First-principles data

| formula | symmetry | case | method | bulk modulus [GPa] | experimental value |
|---|---|---|---|---|---|
| half-Heusler TiPtGe | F-43m | - | PBEsol | 168 | - |
| omega-phase Ti | - | at 6 GPa | PBEsol | 140 | Ti (P6/mmm): bulk modulus 107 GPa (equation of state from high pressure-temperature diffraction) |
| akimotoite (MgSiO₃) | - | - | PET-OMAD-S (machine-learned potential) | 197 | bulk modulus 212 GPa (ilmenite, adiabatic) |
| tetragonal InBN₂ | P4̄m2 | - | PBE | 205 | - |
| bcc Li | - | - | PBEsol | 14 | bulk modulus 11.6 GPa (300 K) |
| rock-salt YN | Fm-3m | - | PBEsol | 171 | - |
| Na3Li3Sb2 | P-6m2 | - | PBEsol | 24 | - |
| 3C-SiC | F-43m | at 8 GPa | PBE | 243 | SiC (3C, F-43m) at ambient pressure: bulk modulus 227 GPa (Raman) |